Simulation summary

Crystal	Space group	System	measured	Theory	Remark	Result
Bi4Se4Br3Cl	#8	-	-	rVV10	without LO-TO splitting	maximum zone-center phonon frequency (no LO-TO splitting) 186 cm-1
HgCdSe2	#156	(3,3) superlattice	-	PBEsol	-	V/N 28.5 Å³ per atom
Pt2Sn3S8Se2	#156	-	-	rVV10	doubtful: the gap is so narrow that the bands may be crossed or inverted	calculated direct band gap 1.107 eV
MgNiP	P-6m2	-	-	r2SCAN	-	minimum optical phonon frequency ω_min at the Γ point (imaginary modes negative) 197.3 cm-1
Zr2CaSrN4	#99	lattice parameters set to SrCaTi2N4 values	-	PET-OMAD-S (machine-learned potential)	without LO-TO splitting	maximum zone-center phonon frequency (no LO-TO splitting) 890 cm-1
Ba2LaRuO6	P-1	at 4 GPa	-	HSE06	not the ground state	calculated electronic band gap 2.18 eV
Sc6O	#162	uniaxially strained by -4.5% along [0001]	-	r2SCAN	-	minimum optical phonon frequency ω_min at the Γ point (imaginary modes negative) 162.0 cm-1
Cs2AuI	Cmcm	-	-	r2SCAN	-	volumetric mass density 4.911 g/cm3; unit-cell edge length a 5.251 Å; unit-cell parameter b 28.30 Å; average nearest-neighbor distance at the 6-coordinate I site 3.800 Å
NiAs-type NbS	P63/mmc	-	-	r2SCAN	-	mean density of states in a window of roughly ±0.4 eV centred on EF 0.603 states/eV per atom
Zn4SSeTe2	#8	-	-	r2SCAN	-	directionally averaged hole effective mass (harmonic mean) 0.255 mₑ
CuAg	#221	-	CuAg (amorphous): density 9.75 g/cm³ (metallic glass)	r2SCAN	-	volumetric mass density 9.896 g/cm3; average nearest-neighbor distance 2.653 Å; unit-cell edge length a 3.064 Å; average nearest-neighbor distance at the 8-coordinate Ag site 2.653 Å
B3 BeS	-	-	band gap 5.5 eV	HSE06+D3(BJ)	-	calculated electronic band gap 4.07 eV
Hg3Cd2Te5	#160	-	-	SevenNet-l3i5 (machine-learned potential)	-	V/N 36.7 Å³ per atom
TeO2	#5	biaxial ε∥ = -1.5%, (100) plane	unstrained TeO2 (P43212): highest zone-centre phonon 786 cm⁻¹ (single crystal, 85 K, Raman scattering)	PBEsol	doubtful: it relaxed to a cell whose proportions differ from the given one's by over 8%; without LO-TO splitting	maximum zone-center phonon frequency (no LO-TO splitting) 724 cm-1
AuNa4Cl3	#221	-	-	LDA	doubtful	directionally averaged hole effective mass (harmonic mean) 1.412 mₑ
CdCu2SiS2Te2	#5	uniaxially strained by +1% along [001]	-	r2SCAN	without LO-TO splitting	maximum zone-center phonon frequency (no LO-TO splitting) 462 cm-1
Ba2YSbO6	R-3	-	-	GAM	-	calculated direct band gap 3.731 eV
TeSe3O8	#40	-	-	PET-OMat-S+D3(BJ) (machine-learned potential)	-	V/N 15.3 Å³ per atom
PbGe3	#160	-	-	PET-MAD-S 1.6 (machine-learned potential)	-	c44 23.32 GPa; Poisson's ratio νH in the Hill approximation 0.288; polycrystalline P-wave velocity 3.653 km s⁻¹; S-wave velocity of the polycrystalline material 1.995 km s⁻¹; θD^el 219.0 K
bromellite (BeO)	-	biaxial ε∥ = +2%, (10-10) plane	unstrained BeO (P63mc): volume 6.90 Å³/atom (diffraction)	Tersoff (force field)	-	V/N 7.7 Å³ per atom
wurtzite MgSe	P63mc	+3.6% biaxial strain in the (11-20) plane	unstrained MgSe (zinc blende, F-43m): band gap 4.05 eV (300 K)	HSE06	-	calculated direct band gap 3.268 eV
Al4AsP3	#38	-	-	PBEsol on HSE06 bands+SOC	-	isotropically averaged electron mobility μe at 300 K 647.9 cm2/V·s; μp at 300 K (isotropic average) 165.4 cm2/V·s
TaNbTiN3	#8	-	-	PBEsol	without LO-TO splitting	maximum zone-center phonon frequency (no LO-TO splitting) 628 cm-1
MoMgN2	#194	biaxial ε∥ = +4.5%, (10-10) plane	-	PET-OMAD-S (machine-learned potential)	without LO-TO splitting	maximum zone-center phonon frequency (no LO-TO splitting) 729 cm-1